Calculated properties

Compound; Space group; System; Theory; Remark; ΔH_f [eV atom⁻¹]; lab value
Hf2NbTe6; P-31m; P-31m order with 33% unlike pairs; HSE06+D3(BJ); doubtful: it includes the strain energy of another functional's geometry; -0.76; -
HfSeCl2; R3m; -; HSE06 hybrid DFT; -; -1.07; -
LaSrO2Br; I4mm; -; DFT (PBEsol); -; -3.01; -
PtS2O6F2; P-3; -; r2SCAN+rVV10; -; -1.18; -
STe2; Fmm2; -; rev-vdW-DF2; -; 0.13; -
UCoSb; F-43m; -; r2SCAN meta-GGA; doubtful; -0.39; -
Li2ScAlO4; R-3m; -; SevenNet-l3i5 (machine-learned potential); -; -2.63; -
Ag6AsPS8; Pm; -; PET-OMAD-S (machine-learned potential); -; -0.14; -
Cd4Zn4Se7Te; Pmm2; -; DFT (PBEsol); -; -0.56; -
V5Ru4Pt; P4/mmm; -; PET-OMat-S (machine-learned potential); -; -0.21; -
InAl4Sb2As3; I-4m2; -; HSE06 hybrid DFT; -; -0.41; -
Zr3GeN; Cmcm; -; r2SCAN+D3(BJ); -; -1.36; -
SrIr4P3; P4/mmm; -; PET-OMat-S (machine-learned potential); -; -0.67; -
Cs4RbKBi2; P-6; -; MACE-MPA-0 (machine-learned potential); -; -0.36; -
Sr2Bi2O7; Imma; -; MS0; doubtful: it includes the strain energy of another functional's geometry; -1.83; -
HfMnCoRh; F-43m; -; DFT-LDA; doubtful: it includes the strain energy of another functional's geometry; -0.25; -
HfSnS2Se2; C2/m; -; vdW-DF3-opt2; -; -0.90; -
Au2CdGeSe3Te; Cm; -; DFT (PBEsol); -; -0.13; -
Hf2Nb2Si3; C2/m; -; PET-MAD-S 1.6 (machine-learned potential); -; -0.46; -
Ti5CuNi2; P42/mmc; -; MACE-MPA-0 (machine-learned potential); -; -0.18; -
Cu4PtAl5; P4/mmm; -; HSE06 hybrid DFT; -; -0.37; -
HgScAu; P-62m; -; SG4; -; -0.58; -
W2VS5Te; P3m1; -; r2SCAN meta-GGA; doubtful: it includes the strain energy of another functional's geometry; -0.78; -
Mg3CdZn3O7; R3m; -; SevenNet-0 (machine-learned potential); -; -1.89; -
HfTi3S8; C2/m; -; MACE-MPA-0 (machine-learned potential); doubtful: it relaxed to a cell whose proportions differ from the given one's by over 8%; -1.23; -
Zr3HfCN3; P4/mmm; -; r2SCAN meta-GGA; -; -1.76; -
Cu2TlSe2; I4/mmm; -; r2SCAN meta-GGA; -; -0.32; formation enthalpy = -118.6 kJ/mol (298 K, EMF of cells with a Cu+ solid electrolyte)
Al2SeS; P21/m; -; rev-vdW-DF2; -; -0.86; -
Cu2B2S2TeSe; C2; -; rev-vdW-DF2; -; -0.18; -
LaTaO4; Pbca; -; MACE-MPA-0 (machine-learned potential); -; -3.41; -
CuAlS2; Pmn21; -; SG4; -; -0.67; -
Mg2AgAlS4; Aem2; -; SOGGA11; -; -0.97; -